First-principles data

We ran LDA on CaRh₂Si₂ (#139) and found that its V/N is 15.9 Å³/atom.
When TaSbS2 (P-6m2) is calculated with PET-OMat-S (machine-learned potential), the V/N is 21.1 Å³/atom.
We ran PBEsol on InSc₂N₃ (#119) and found that its V/N is 14.6 Å³/atom.
We ran r2SCAN on iridium (pressure: 12 GPa) and found that its V/N is 13.8 Å³/atom. Experimentally, Ir (Fm-3m) at ambient pressure has a volume of 14.15 Å³/atom (diffraction).
When HfSiO4 (I41/amd) is calculated with PET-OMat-S (machine-learned potential), the V/N is 11.0 Å³/atom. When it is measured, the volume is 10.73 Å³/atom (diffraction).
We ran PW91 on Sr₂CaN₂ (#139) and found that its V/N is 22.5 Å³/atom.
When B2 cobalt aluminide (#221) (+1.5% (111) biaxial strain) is calculated with EAM (force field), the V/N is 13.3 Å³/atom.
We ran GFN1-xTB (tight binding) on Ti₃InN₄ (#221) and found that its V/N is 8.5 Å³/atom.
When TiNiGe half-Heusler is calculated with AM05, the V/N is 14.5 Å³/atom.
We ran MACE-MPA-0 (machine-learned potential) on ordered CdS₀.₅Se₀.₅ (#187) and found that its V/N is 22.3 Å³/atom.
We ran PBE+D3 on K3Sb (P63/mmc) and found that its V/N is 43.5 Å³/atom. In experiments on K3Sb (P63/mmc), the volume is 42.02 Å³/atom (diffraction).
We ran PET-MAD-S 1.6 (machine-learned potential) on Pd (Fm-3m) (+2.25% biaxial strain in the (001) plane) and found that its V/N is 15.0 Å³/atom. Experiment gives unstrained Pd (Fm-3m) a volume of 14.75 Å³/atom (diffraction).
When zinc blende silicon carbide ([001] axis strained uniaxially by -2%) is calculated with GFN1-xTB (tight binding), the V/N is 11.2 Å³/atom. As measured, unstrained SiC (F-43m) has a volume of 10.35 Å³/atom (diffraction).
We ran LDA on anatase titanium dioxide (#141) and found that its V/N is 11.1 Å³/atom. Experiment gives it a volume of 11.36 Å³/atom (diffraction).
When CaGeN2 (R-3m) is calculated with PET-MAD-S 1.6 (machine-learned potential), the V/N is 17.8 Å³/atom.
When ZrNbCN (#156) is calculated with PBEsol, the V/N is 11.4 Å³/atom.
We ran LDA on HfSiC₂ (#160) and found that its V/N is 12.7 Å³/atom.
When wurtzite indium phosphide is calculated with rVV10, the V/N is 26.7 Å³/atom. As measured, InP (F-43m) has a volume of 25.27 Å³/atom (diffraction).
When hexagonal NiSe (P63/mmc) is calculated with r2SCAN, the V/N is 15.2 Å³/atom. Experimentally, it has a volume of 15.55 Å³/atom (diffraction).
When ScGaAl₂N₄ (#99) ([001] axis strained uniaxially by +2%) is calculated with PET-MAD-S 1.6 (machine-learned potential), the V/N is 9.5 Å³/atom.
We ran LDA on Li₂AuIn (#216) and found that its V/N is 16.1 Å³/atom. As measured, it has a volume of 16.90 Å³/atom (diffraction).
When β-lithium aluminide (#227) ([110] axis strained uniaxially by -1%) is calculated with PBEsol, the V/N is 15.7 Å³/atom.
When LiIrGa2 (Fm-3m) (at 12 GPa) is calculated with PET-OMAD-S (machine-learned potential), the V/N is 12.6 Å³/atom. In experiments on LiIrGa2 (Fm-3m) at ambient pressure, the volume is 13.53 Å³/atom (diffraction).
When Ga₂AlSb₃ (#44) is calculated with PET-MAD-S 1.6+D3(BJ) (machine-learned potential), the V/N is 28.6 Å³/atom.
When rock-salt NaCl (Fm-3m) (at 6 GPa) is calculated with PBE+D3(BJ), the V/N is 18.8 Å³/atom. Measurements on NaCl (Fm-3m) at ambient pressure find a volume of 22.43 Å³/atom (diffraction).
We ran LDA on ordered Cd₀.₅Zn₀.₅Te (#115) and found that its V/N is 30.4 Å³/atom.
When D022 vanadium trialuminide (#139) is calculated with PBEsol, the V/N is 14.4 Å³/atom.
We ran LDA on ordered Sc₀.₅In₀.₅N (#115) (-1% (001) biaxial strain) and found that its V/N is 14.4 Å³/atom.
When diamond-cubic Ge (Fd-3m) (-0.75% biaxial strain in the (001) plane) is calculated with PW91, the V/N is 23.7 Å³/atom. In the lab, unstrained Ge (Fd-3m) shows a volume of 22.63 Å³/atom (diffraction).
When magnesium germanium nitride (#156) is calculated with r²SCAN+D3(BJ), the V/N is 11.9 Å³/atom.
We ran r2SCAN on Ni2Ga3 (P-3m1) (-1% biaxial strain in the (0001) plane) and found that its V/N is 13.4 Å³/atom. Experiment gives unstrained Ni2Ga3 (P-3m1) a volume of 13.89 Å³/atom (diffraction).
We ran PBE on B1 lanthanum monotelluride and found that its V/N is 34.3 Å³/atom. As measured, it has a volume of 32.91 Å³/atom (diffraction).